First-principles data

tetragonal strontium neodymium aluminum oxide SrNdAlO₄ (I4mm)
functional: an optimally tuned hybrid
remark: 4f levels left out
calculated electronic band gap: 5.58 eV

orthorhombic strontium magnesium antimonide Sr₂MgSb₂ (Cmc2₁)
functional: HSEsol
calculated electronic band gap: 1.31 eV

hexagonal O8 Si1 Sn6 (P6₃mc)
functional: G0W0 with spin-orbit coupling
calculated electronic band gap: 3.19 eV

hexagonal strontium copper arsenide SrCuAs (P6₃/mmc)
functional: HSE06
calculated electronic band gap: 0.70 eV

tetragonal tantalum selenide Ta₅Se₂ (I4/mmm)
functional: optB86b-vdW
calculated electronic band gap: 0.00 eV

SnTe (Pnma)
functional: HSE06 with spin-orbit coupling
calculated electronic band gap: 0.37 eV
experimental value: SnTe (Fm-3m): band gap 0.2 eV

cubic magnesium cadmium sulfide MgCd₃S₄ (P4̄3m)
functional: HSEsol
calculated electronic band gap: 2.59 eV

trigonal calcium magnesium nitride CaMg₂N₂ (P3̄m1), start: r²SCAN
functional: GW (G0W0 from r²SCAN)
calculated electronic band gap: 3.77 eV
experimental value: band gap 3.2 eV (trigonal P-3m1, powder, 300 K, diffuse reflectance)

monoclinic Ag1 As1 In2 S2 (Cm)
functional: HSE06
calculated electronic band gap: 0.87 eV

Ag2S3 (Fdd2)
functional: HSEsol
calculated electronic band gap: 1.94 eV

ZrI2 (R3m)
functional: HSE06+D3
calculated electronic band gap: 0.86 eV
experimental value: ZrI2 (α (β-MoTe2 type), P21/m): band gap 0.1 eV (approximate, electrical)

monoclinic indium aluminum phosphide InAl₂P₃ (Cc)
functional: DD-RSH-CAM with spin-orbit coupling
calculated electronic band gap: 2.43 eV

orthorhombic indium bismuth phosphide In₄BiP₃ (Amm2)
functional: r²SCAN+rVV10
calculated electronic band gap: 0.00 eV

monoclinic Bi2 O9 Se3 (P2₁/c)
functional: DD-r²SCANH with spin-orbit coupling
calculated electronic band gap: 4.84 eV

monoclinic Ca1 Ge1 O8 P2 (C2/c)
functional: HSE06
calculated electronic band gap: 6.41 eV

monoclinic H2 Na1 P1 (C2/c)
functional: HSE06
calculated electronic band gap: 3.13 eV